PET-OMat-S (machine-learned potential) predicts that RhCu in R-3m has a relative energy vs. the Pmma polymorph of -47.91 meV/atom.

optB88-vdW gives IrPtNi6Si8 in #6 (under biaxial strain of +2.4% in the (001) plane) a density of electronic states g(E) within roughly 0.4 eV on either side of the Fermi level of 0.278 states/eV per atom.

PBE+D3 gives PbSi3C4 in Amm2 (Imm2 order) (remark: doubtful: it includes the strain energy of another functional's geometry) an energy relative to the ordered Amm2 structure of -0.005 meV/atom.

DFT (LDA) predicts that WMo4As4P in #8 (under biaxial strain of +1.6% in the (001) plane) has a density of electronic states g(E) within roughly 0.2 eV on either side of the Fermi level of 0.462 states/eV per atom, a strain-induced change in total energy of 10.71 meV/atom and an avg. in-plane stress (+ = tension) of 6.645 GPa.

DFT-PBEsol gives Ba2ZnTeO6 in #225 (remark: doubtful) a static dielectric constant ε0 of 19.0.

MACE-MPA-0 (machine-learned potential) gives TaAl5 in #182 a volume of 15.7 A^3/atom.

CHGNet 0.3.0 (machine-learned potential) predicts that face-centered cubic Mo has a volume of 16.2 A^3/atom. Experiment gives Mo (Im-3m) a volume of 15.57 Å³/atom (diffraction).

revPBE+D3(BJ) gives GeSi3C3Sn in #156 (remark: doubtful: it includes the strain energy of another functional's geometry) a formation energy of 0.30 eV atom⁻¹.

DFT-PBE gives Ba2TiSnO6 in #25 (remark: doubtful) a mh* (harmonic average over directions) of 1.125 m_e.

DFT-PBEsol gives α-cristobalite SiO2 in P41212 (+2% uniaxial strain along [001]) a calculated band gap Eg of 5.54 eV. In experiments on unstrained SiO2 (amorphous, fused silica), the band gap is 9.0 eV (298 K).

DFT-PBEsol predicts that Cs2FBr in #127 has a formation energy of -2.24 eV atom⁻¹.

PET-OMAD-S (machine-learned potential) gives defect chalcopyrite ZnIn2Se4 (under biaxial strain of -1% in the (001) plane) (remark: without LO-TO splitting) an ω_max(Γ) of 217 cm^-1.

PBEsol+U predicts that Cu2CdSnO4 in #164 has a magnetization M of 0.08 μB per atom.

GW (G₀W₀@PBE) predicts that SrZn2N2 in #164 has a calculated lowest direct bandgap of 0.730 eV. In experiments on SrZn2N2 (P-3m1), the band gap is 1.6 eV (powder).

DFT-PBE predicts that Zn2SnGeO6 in #146 has a volume of 11.1 A^3/atom.

DFT-PBEsol gives W4MoN5 in P-6m2 (-0.5% uniaxial strain along [0001]) a density of electronic states g(E) within roughly 0.2 eV on either side of the Fermi level of 0.521 states/eV per atom, a strain-induced change in total energy of 0.426 meV/atom and an applied uniaxial stress (σ > 0 for tension) of -2.468 GPa.

DFT-PBEsol gives CdZn6O7 in Imm2 (+1.6% biaxial strain in the (010) plane) (remark: doubtful: the gap is so narrow that the bands may be inverted) an electron band mass of 0.07 m_e.

DFT-PBE predicts that ZrSi2 in #63 (under biaxial strain of +3.6% in the (001) plane) has a longest Zr–neighbour distance in the first coordination sphere of 3.106 Å and an out-of-plane strain normal to (001) of -1.882 %.

DFT-PBEsol predicts that IrNiGeSi in #26 (uniaxially strained by +3.6% along [001]) has a density of electronic states g(E) within roughly 0.2 eV on either side of the Fermi level of 0.383 states/eV per atom and an applied uniaxial stress (σ > 0 for tension) of 5.715 GPa.

DFT-PBEsol gives ordered CoGe0.5Si0.5 in #4 (uniaxially strained by -1.2% along [001]) a calculated band gap Eg of 0.00 eV.

MACE-MPA-0 (machine-learned potential) predicts that Li3SbO4 in Pmn21 has a bulk modulus of 61 GPa.

r2SCAN+rVV10 gives ordered GeSe0.75Te0.25 in #6 an electron band mass of 0.29 m_e.

SevenNet-l3i5 (machine-learned potential) gives MgGeAs2 in Pna21 a Hill-averaged shear modulus GH of 17.03 GPa, a modulus of elasticity (Hill average) of 46.32 GPa, a polycrystalline Poisson's ratio ν (Hill average) of 0.360, a longitudinal acoustic velocity (polycrystalline average) of 4.413 km s⁻¹, a speed of sound (shear waves, polycrystal) of 2.064 km s⁻¹ and a θD from the mean sound velocity of 234.6 K.

DFT-PBEsol gives AuZn in Pm-3m (on the lattice of CuZn) a density of electronic states g(E) within roughly 0.2 eV on either side of the Fermi level of 0.206 states/eV per atom, a Fermi velocity averaged over the Fermi surface of 15.07 10⁵ m/s, a Drude ħω_p (rms average over x, y and z) of 10.31 eV and a ⟨ρλ⟩ (orientational average) of 7.233 10⁻¹⁶ Ω m².

LAK gives ordered Ge0.2Si0.8C in #160 (remark: doubtful: it includes the strain energy of another functional's geometry) a formation energy of -0.16 eV atom⁻¹.

PBE+D3(BJ) gives ordered WSe1.75Te0.25 in #8 a shortest W–neighbor distance in the first coordination shell of 2.533 Å and a longest W–neighbour distance in the first coordination sphere of 2.710 Å.

DFT-r2SCAN predicts that YScIn2N4 in R-3m (remark: doubtful) has an electron band mass of 0.22 m_e.

PW91 gives a sheet of MoS2 a calculated lowest direct bandgap of 1.668 eV.

DFT-PBEsol predicts that LuPtSn2 in #123 has a formation energy of -0.61 eV atom⁻¹.

DFT-PBEsol gives Al3InP4 in P-43m (+1% uniaxial strain along [001]) a mass density of 3.063 g cm⁻³, an average nearest-neighbor distance of 2.399 Å, a shortest Al–neighbor distance in the first coordination shell of 2.382 Å, a longest Al–neighbour distance in the first coordination sphere of 2.383 Å and a mean transverse normal strain of -0.343 %.

EAM (force field) predicts that Fe3CoPdNi in #99 (remark: doubtful: it relaxed to a cell whose proportions differ from the given one's by over 8%) has a lowest optical phonon frequency at Γ (imaginary shown as negative) of 117.9 cm^-1.

DFT-PBEsol gives ordered Si0.25Ge0.75O2 in #71 (under biaxial strain of +1.5% in the (001) plane) a strain-induced change in total energy of 8.081 meV/atom and an avg. in-plane stress (+ = tension) of 9.791 GPa.